crystal	symmetry	system	method	atomic volume [Å3/atom]	experiment
Sn$_{2}$GeTe$_{3}$	P$\bar{3}$m1	-	GGA-PBE	31.0	-
Ta$_{2}$NbSbO$_{10}$	Pm	+2% [100] uniaxial strain	PET-OMAD-S (machine-learned potential)	14.0	-
Cu2InAlSe4	I-4	-	SevenNet-l3i5+D3(BJ) (machine-learned potential)	22.8	-
AgAu$_{2}$Pt	F$\bar{4}$3m	-	PET-MAD-S 1.6 (machine-learned potential)	17.2	-
In$_{5}$P$_{2}$Sb$_{3}$	Imm2	+1% [010] uniaxial strain	DFT-LDA	30.2	-
tetragonal WSi$_{2}$	I4/mmm	-1% [100] uniaxial strain	GGA-PBEsol	13.3	unstrained WSi2 (I4/mmm): volume = 13.48 Å³/atom (diffraction)
Ge$_{13}$Si$_{3}$	Cm	-1.5% [010] uniaxial strain	PET-OMAD-S (machine-learned potential)	22.0	-
Sr$_{2}$Pd$_{2}$In	C2/c	-0.8% [001] uniaxial strain	GGA-PBE	26.3	unstrained Sr2Pd2In (C2/c): volume = 25.54 Å³/atom (diffraction)
Sn$_{5}$Se$_{2}$Te$_{3}$	R$\bar{3}$m	+2.4% [0001] uniaxial strain	PET-MAD-S 1.6 (machine-learned potential)	30.7	-
Hf$_{2}$Ni$_{2}$GeSi$_{3}$	Pm	-2% [100] uniaxial strain	GGA-PBE	16.3	-
c-BN	-	-	MS2	5.8	volume = 5.91 Å³/atom (diffraction)
anatase TiO$_{2}$	-	-2% [001] uniaxial strain	revPBE	11.8	unstrained TiO2 (I41/amd): volume = 11.36 Å³/atom (diffraction)